{"formula": "Sc2Te3", "sg": "R-3", "case": "(11-20) surface, 10.6 Å film", "xc": "r2SCAN meta-GGA", "ionization potential [eV]": 5.74}
{"formula": "ordered Cd0.125Hg0.125Zn0.75Se", "sg": "P-42m", "xc": "MACE-MPA-0 (machine-learned potential)", "elastic modulus C44 [GPa]": 30.40, "Poisson's ratio (Voigt–Reuss–Hill average)": 0.323}
{"formula": "ordered Sn0.25Ge0.125Si0.625", "sg": "P3m1", "case": "antimony at the germanium position (site 2 of 2), 1 in 6", "xc": "GGA-PBEsol", "substitutional energy [eV]": 0.66}
{"formula": "MgLaGa2Al", "sg": "I-4m2", "xc": "r2SCAN meta-GGA", "lattice parameter a [Å]": 4.358, "length of lattice vector c [Å]": 11.26}
{"formula": "Ni6Cu5Al", "sg": "Immm", "xc": "SOGGA", "near-Fermi-level density of states (DOS, window half-width ≈ 0.4 eV) [states/eV per atom]": 1.126}
{"formula": "ordered Mg0.25Zn0.75S0.5Te0.5", "sg": "Pm", "xc": "GGA-PBEsol", "effective mass of electrons [m0]": 0.13}
{"formula": "Si13C", "sg": "Imm2", "case": "neutral vacancy on the silicon sublattice (site 3 of 7), 28-atom cell", "xc": "HSEsol", "remark": "doubtful: the moment doesn't fit the electron count, so bands are partly filled on this k-mesh", "calculated E_gap (HOMO-LUMO) [eV]": 0.000, "total spin moment per cell [μB]": 0.999, "maximum local spin moment [μB]": 0.305}
{"formula": "2H-WS2", "sg": "P63/mmc", "case": "free-standing 2D crystal, 2 layers", "xc": "HSE06@PBE", "calculated energy gap [eV]": 1.98, "experiment": "WS2 (monolayer, P63/mmc): band gap 2.41 eV (monolayer, 20 K, reflectance contrast spectroscopy)"}
{"formula": "RuNi3Cu2", "sg": "P3m1", "case": "(11-20) surface, 5.1 Å film", "xc": "r2SCAN meta-GGA", "near-Fermi-level density of states (DOS, window half-width ≈ 0.2 eV) [states/eV per atom]": 0.876, "spin polarization near EF [%]": -30.88, "maximum local spin moment [μB]": 1.347}
{"formula": "CsO3Br", "sg": "R3m", "case": "Se substituting for Br, 1 in 9", "xc": "TM", "total spin moment per cell [μB]": 1, "maximum local spin moment [μB]": 0.188}
{"formula": "Pt9Zn2Sn", "sg": "P4/mmm", "case": "neutral C interstitial, 24-atom cell, from the pure elements", "xc": "MACE-MPA-0 (machine-learned potential)", "E_form [eV]": 2.21}
{"formula": "Ag2CuAsO4", "sg": "P1", "case": "Cd substituting for Cu, 20% Cd", "xc": "HSE06 hybrid DFT", "calculated max. energy gap near EF [eV]": 0.818, "calculated E_gap (HOMO-LUMO) [eV]": 0.000}
{"formula": "Nb2SnC", "sg": "Cmcm", "xc": "HSE06 hybrid DFT", "near-Fermi-level density of states (DOS, window half-width ≈ 0.4 eV) [states/eV per atom]": 0.362}
{"formula": "CoPt2Ni3", "sg": "Cm", "case": "(010) surface, 5.3 Å film", "xc": "GGA-PBEsol", "remark": "doubtful: the cells may differ in a second way, such as a distortion that only some of them made, so their differences needn't come from the stated change", "γ_surf [J/m²]": 2.38}
{"formula": "AgCuAl6", "sg": "Fm-3m", "case": "platinum at the copper position, 1 in 4", "xc": "GGA-PBEsol", "substitutional energy [eV]": -1.70}
{"formula": "NiAs-type AlAs", "sg": "P63/mmc", "case": "Te substituting for As, 1 in 18", "xc": "HSE03", "remark": "doubtful", "near-Fermi-level density of states (DOS, window half-width ≈ 0.4 eV) [states/eV per atom]": 0.107}
{"formula": "Ga2ScIn3N6", "sg": "P1", "xc": "r2SCAN meta-GGA", "ΔH_mix relative to GaIn2N3 (Imm2) and GaSc2N3 (Imm2) [meV atom⁻¹]": -1.742}
{"formula": "ordered Hf0.5Ti0.5Si", "sg": "C2", "xc": "HSE06 hybrid DFT", "near-Fermi-level density of states (DOS, window half-width ≈ 0.4 eV) [states/eV per atom]": 0.286, "modulus of rigidity (Hill average) [GPa]": 100.1, "VRH Young's modulus [GPa]": 248.3, "Poisson's ratio (Voigt–Reuss–Hill average)": 0.240, "isotropic aggregate VP [km/s]": 6.290, "vt (polycrystal) [km/s]": 3.677}
{"formula": "Co2AlSi2", "sg": "P-3m1", "case": "Zn substituting for Co, 1 in 12", "xc": "MACE-MPA-0 (machine-learned potential)", "substitutional energy [eV]": 2.10}
{"formula": "Hf4RhZn", "sg": "P4/mmm", "case": "Nb substituting for Hf (13-fold site), 1 in 16", "xc": "r2SCAN+D3(BJ)", "substitutional energy [eV]": 0.60}
{"formula": "CuBC4N4", "sg": "P-43m", "case": "bromine at the boron position, 1 in 4", "xc": "GGA-PBEsol", "total spin moment per cell [μB]": 2, "maximum local spin moment [μB]": 0.765}
{"formula": "RhPoAt", "sg": "C2/m", "xc": "rVV10", "formation energy from the elements [eV atom⁻¹]": -0.24}
{"formula": "Mg2In9Sn", "sg": "P4/mmm", "case": "neutral In vacancy (site 2 of 4), 24-atom cell, from the pure elements", "xc": "DFT-LDA", "remark": "doubtful: it includes the strain energy of another functional's geometry", "E_form [eV]": 0.60}
{"formula": "ordered Ga0.5Al0.5P0.25Sb0.75(010) surface", "sg": "Cm", "case": "4.2 Å film", "xc": "r2SCAN meta-GGA", "E_vac − E_CBM [eV]": 3.63}